First-principles data

| Crystal | Symmetry | System | Functional | Remark | Result | experimental value |
|---|---|---|---|---|---|---|
| Co₅Ta₃ | Cmmm | - | r²SCAN | - | a-axis lattice constant 6.833 Å; unit-cell parameter b 7.795 Å; c-axis length 3.879 Å; density ρ 13.46 g cm⁻³; avg. NN distance rNN 2.513 Å; shortest Ta nearest-neighbour distance 2.466 Å | - |
| A15 GeV₃ | Pm3̄n | ε_[110] = -1.5%, uniaxial | PBEsol+DMFT | - | maximum long-time d-shell magnetic moment in the paramagnetic phase 0.313 Bohr magnetons; max. instantaneous d moment 1.891 Bohr magnetons; m*/m_band 1.329 | - |
| CaHfSe₃ | Amm2 | - | HSE | - | calculated minimum vertical band gap 1.328 eV; median optical transition energy E_med 4.245 eV | - |
| SrRuFeO6 | P-31c | -4.5% biaxial strain in the (0001) plane, other dimensions held | GGA-PBEsol | doubtful: two programs disagree under PBEsol | largest local spin magnetic moment μ_spin 1.677 Bohr magnetons; total energy per atom referenced to zero strain 59.54 meV atom⁻¹ | - |
| C₈H₁₈As₂O₄ | C2/m | - | DD-RSH-CAM | - | calculated E_gap 7.8 eV | - |
| α-Zr | P63/mmc | - | SCAN | - | density of states within about 0.2 eV of the Fermi energy 0.932 states/eV per atom; mean Fermi speed 3.282 10⁵ m/s | - |
| Re₂S₅Te₃W₂ | P3m1 | - | MACE-MPA-0 (machine-learned potential) | doubtful: it includes the strain energy of another functional's geometry | heat of formation -0.3 eV/atom | - |
| C₆H₉FO₄ | P2₁2₁2₁ | pressure: 2 GPa | r2SCAN+D3(BJ) | doubtful: two programs disagree under rVV10 | a-axis lattice constant 7.091 Å; volume strain εV -9.670 % | C6H9FO4 (P212121): a = 7.357, b = 8.286, c = 11.789 Å (150 K, diffraction, on the paper's own axes) |
| L10 FeNi | P4/mmm | - | r²SCAN | - | net spin moment 1.7 Bohr magnetons per atom | Fe0.5Ni0.5 (alloy, Fm-3m): saturation moment per atom = 1.69 μB (experimental value quoted from Swartzendruber et al.) |
| Co₃Mo₂Si₄ | Imm2 | (001)-plane biaxial strain: +3.6% | LAK | - | density of states within about 0.2 eV of the Fermi energy 0.706 states/eV per atom | - |
| Ir₃MnSc₂ | P3̄m1 | - | GGA-PBEsol | - | calculated E_gap 0.0 eV | - |
| Ca4Ni4Cd | C2/m | on the lattice of Ca4Ni4Ga | r²SCAN | - | avg. NN distance rNN 2.584 Å; ⟨d⟩ from the Cd site to its 4 NNs 2.540 Å | - |
| Sn4Si9C | Cm | - | AM05 | - | heat of formation 0.2 eV/atom | - |
| ClLiO₂ | Cmcm | - | rev-vdW-DF2 | - | bulk modulus 29 GPa | - |
| La₃RhTe₂ | I4/mmm | - | PET-OMat-S (machine-learned potential) | - | bulk modulus 50 GPa | - |
| CoFeNiPt | P4mm | - | MACE-MPA-0 (machine-learned potential) | - | frequency of the lowest Γ-point optical mode (negative values denote imaginary frequencies) 125.8 1/cm | - |
| ReSSe | P3m1 | - | LDA | doubtful: it relaxed to a cell whose proportions differ from the given one's by over 8% | heat of formation -0.3 eV/atom | - |
| C₆CrSi₄Zr | Pmm2 | ε_[001] = -1%, uniaxial | PET-OMat-S (machine-learned potential) | - | average volume per atom 11 Å3/atom | - |
| C₅TaTi₄ | I4/m | pressure: 5 GPa | r2SCAN+SOC | - | density of states within about 0.2 eV of the Fermi energy 0.197 states/eV per atom | - |
| MoRh | Pmma | - | PET-OMAD-S (machine-learned potential) | - | average volume per atom 14 Å3/atom | - |
| TiO | F-43m | - | MACE-MPA-0 (machine-learned potential) | doubtful: the cell is unstable against strain in DFT | polycrystalline shear modulus in the Voigt-Reuss-Hill approximation 49.28 GPa; Young's modulus E in the Hill approximation 136.9 GPa; νH 0.389; vL (polycrystal) 7.763 km/s; shear sound speed (polycrystalline) 3.309 km/s; Debye temperature from elastic wave velocities 489.4 K | TiO (phase not stated): Debye temperature = 410 K |
| MoS₂ | P6̄m2 | - | B3PW91 | - | calculated E_gap 2.0 eV | - |
| PdSnU | P6/mmm | - | HSE | - | heat of formation -0.5 eV/atom | - |
| Hg₂Pb₃Te₆Zn | Cm | - | r²SCAN | - | heat of formation -0.3 eV/atom | - |
| CoCu₄Ni₃ | P4̄m2 | - | GGA-PBEsol | - | heat of formation 0.1 eV/atom | - |
| Zr3AlS | Cmcm | - | LDA | - | average volume per atom 19 Å3/atom | - |
| Cd₆S₅Te | R3 | - | HSE | - | calculated E_gap 1.9 eV | - |
| C₆H₆S₆ | P2₁/c | - | r2SCAN+SOC | doubtful: it includes the strain energy of another functional's geometry | heat of formation 0.1 eV/atom | - |
| Co₂Sn₃ | P3̄m1 | - | LDA (VWN) | - | density of states within about 0.2 eV of the Fermi energy 0.552 states/eV per atom | - |
| Ca₃In₇Ni₂ | Cmmm | - | GGA-PBE | - | average volume per atom 25 Å3/atom | - |
| GaLi₃ | Fm3̄m | - | BEEF-vdW | - | density of states within about 0.2 eV of the Fermi energy 0.398 states/eV per atom; mean Fermi speed 8.079 10⁵ m/s | - |
| CoGaMnTi | F4̄3m | - | PBEsol+DMFT | - | maximum long-time d-shell magnetic moment in the paramagnetic phase 1.211 Bohr magnetons; max. instantaneous d moment 2.152 Bohr magnetons; m*/m_band 1.913 | - |